DFT results

1. In3Ga4AlN8 (indium gallium aluminum nitride) [Pm]: PBE+D3 average electron effective mass 0.09 m_e
2. beta-NaS [P63/mmc]: PBEsol average electron effective mass 0.47 m_e
3. Cd5S4Se [R3m]: PBE average electron effective mass 0.10 m_e
4. AgLiNbO6Ta [R3], uniaxial strain ε = +1% along [1-100]: PBEsol (remark: doubtful) average electron effective mass 1.19 m_e
5. InN2OTa [C2/m]: PBEsol average electron effective mass 0.44 m_e
6. Ba3HfTi2O9 [Cmm2]: r2SCAN average electron effective mass 0.72 m_e
7. Cu2PbO2 (copper lead oxide) [C2/c]: LDA average electron effective mass 0.38 m_e
8. YAl3O6 (yttrium aluminum oxide) [Cm], keeping the ScAl3O6 lattice: vdW-DF average electron effective mass 0.57 m_e
9. WMoO6 (tungsten molybdenum oxide) [Amm2], uniaxial strain ε = -1.5% along [010]: PBE average electron effective mass 0.44 m_e
10. LiNbS3 (lithium niobium sulfide) [R-3], uniaxial strain ε = +1.5% along [1-100]: PBEsol (remark: doubtful) average electron effective mass 0.91 m_e
11. SnGe2S3 [Cm]: r2SCAN (remark: doubtful: the gap is so narrow that the bands may be inverted) average electron effective mass 0.25 m_e
12. MgO (magnesium oxide), uniaxial strain ε = -1.5% along [111]: PBE average electron effective mass 0.34 m_e
13. In2SSe [R3m]: PBE+D3 average electron effective mass 0.11 m_e
14. HfS2 (hafnium sulfide), two-dimensional (2D) nanosheet, in-plane εxx = εyy = +0.75%: PBEsol average electron effective mass 0.42 m_e
15. AsGa6P5 [C222]: LDA (remark: doubtful) average electron effective mass 0.40 m_e
16. MoWS4 (molybdenum tungsten sulfide), two-dimensional (2D) nanosheet, uniaxial strain εyy = +4.5%, y in-plane and ⊥ shortest lattice vector: GFN1-xTB (tight binding) average electron effective mass 0.46 m_e
17. InI (indium iodide) [Cmcm], uniaxial strain ε = -1.6% along [010]: r²SCAN+D3(BJ) average electron effective mass 0.25 m_e
18. Sc2InN3 [Immm], -1% uniaxial strain along [010]: PBE average electron effective mass 0.43 m_e
19. Hf3ZrO8 [P-4m2]: RPBE average electron effective mass 1.08 m_e
20. BeSeTeZn [P3m1]: LDA+SOC average electron effective mass 0.19 m_e
21. hexagonal Cl3CsMg [P63/mmc], uniaxial ε_[0001] = +1.5%, ε⊥ = 0: PBE average electron effective mass 0.39 m_e
22. La4Zr3O12 (lanthanum zirconium oxide) [R-3]: PBEsol average electron effective mass 1.47 m_e
23. BeSTeZn [Cm], ε_biax = -1.6% in the (001) plane: PBEsol average electron effective mass 0.36 m_e
24. cubic O3SrTi [Pm-3m], ε_biax = +0.75% in the (001) plane: PBEsol average electron effective mass 0.54 m_e; vs measured: O3SrTi (Pm-3m): electron mass = 1.8 mₑ (roughly, a density-of-states mass, at light doping, below 9 K, from the electronic specific heat, on Nb-doped single crystals)
25. MoSSeTe2W [P3m1], ε_biax = +1.5% in the (0001) plane: rev-vdW-DF2 average electron effective mass 0.82 m_e
26. CuAlCl4 (copper aluminum chloride) [P2/m]: PBE+D4 average electron effective mass 0.47 m_e
27. NaAuRe2O8 (sodium gold rhenium oxide) [I-4], at a pressure of 1.5 GPa: PBE average electron effective mass 0.75 m_e
28. Zn2HfSnO6 (zinc hafnium tin oxide) [R3], at a pressure of 16 GPa: r²SCAN+rVV10 average electron effective mass 0.34 m_e
29. Hf3TiO8 [Amm2]: r2SCAN (remark: doubtful) average electron effective mass 2.62 m_e
30. SSeZr, two-dimensional (2D) nanosheet, in-plane εxx = εyy = +1.5%: r2SCAN average electron effective mass 0.54 m_e
31. Ga2AlN3 (gallium aluminum nitride) [P-3m1], at a pressure of 8 GPa: r²SCAN+rVV10 average electron effective mass 0.30 m_e
32. cubic perovskite Br3CsSn: r2SCAN average electron effective mass 0.12 m_e